compound	space group	case	experimental value	theory	remark	computed bandgap energy [eV]
Sc2InGaN4	R-3m	-	-	HSE	-	2.9
Fe2Co2PtNi	P4/mmm	-	-	HSEsol	-	0.0
CuAgHgSiTe4	I-4	-	-	TASK	-	0.5
Mo3Ni	Pm-3n	constrained to the Ta3Ni lattice	-	LDA	-	0.0
Au2AgZn	Pm	-	-	HSE	-	0.0
GaAl5N5As	R3	-	-	HSE	-	2.8
TaNbWC2	P2/m	-	-	HSE	-	0.0
Hf4PbGe	I422	-	-	optB88-vdW	-	0.0
Tl3In2Cl2Br3	Cm	(001) biaxial strain, ε_∥ = +2.4%, ε_⊥ = 0	-	r2SCAN+SOC	-	2.2
PdSi	Pm-3m	-	PdSi (B31, Pnma): band gap = 0 eV (a metal, no gap)	HSE	-	0.0
ZrNi4Ag	F-43m	under biaxial strain of +2.4% in the (001) plane	-	HSE	-	0.0
Cd2HgZn3O6	P3m1	-	-	LDA	-	0.0
Ca4AsBiO	I4mm	-	-	HSE	-	1.8
ScGe2	Cmcm	-	band gap = 0 eV (a metal, no gap)	HISS	-	0.0
ordered HfSe1.5Te0.5	P3m1	uniaxial strain ∥ [1-100]: -0.75%	-	rVV10	-	0.0
PtTe	Cmcm	-	PtTe (R-3m): band gap = 0 eV (a metal, no gap)	LDA	-	0.0
TiBiS2	P-6m2	+5.4% shear deformation between [11-20] and [0001]	-	WC	-	0.0
CoTe	P63/mmc	on the lattice of CrTe	-	HSE	doubtful	0.2
GaAlTeSSe	P1	-	-	GGA-PBEsol	-	0.7
tetradymite Bi2Te2S	-	uniaxial strain ∥ [11-20]: -3%	unstrained Bi2Te2S (R-3m): band gap = 0.22 eV (polycrystal, from the Seebeck coefficient against temperature)	HSE	-	0.8
PtIr2	P-3m1	-	-	SCAN+rVV10	-	0.0
Zn4InGaO7	P63/mmc	under biaxial strain of -2.4% in the (11-20) plane	Zn4InGaO7 (amorphous): optical gap = 2.85 eV (298 K, nominal target composition, film Zn content differs, Tauc plot)	r2SCAN+D3(BJ)	-	1.6
HgPbF6	R-3	-	-	BLYP	-	1.4
SbTeCl	C2/m	-	-	HSE03	-	0.6
Ba2SrCaAu	P4/mmm	-	-	HISS+SOC	-	0.0
TaZnBi	I4/mmm	-	-	HISS+SOC	-	0.0
Nb2Mo2CN3	P2/m	-	-	revTPSS	-	0.0
ordered AgBTe0.5SSe0.5	C2	(001) biaxial strain, ε_∥ = +3.6%, ε_⊥ = 0	-	r²SCAN	-	1.6
Hf4O2AsTe	P-6m2	-	-	BEEF-vdW	-	0.0
Fe3Co2	Fmmm	-	-	HSE	-	0.0
polar orthorhombic HfO2	Pca21	uniaxial strain ∥ [001]: -3%	unstrained HfO2 (phase not stated): band gap = 5.9 eV	evGW0@r2SCAN	-	6.5
pyrochlore Lu2Ti2O7	Fd-3m	(001) biaxial strain, ε_∥ = +1%, ε_⊥ = 0	-	HSE	-	4.3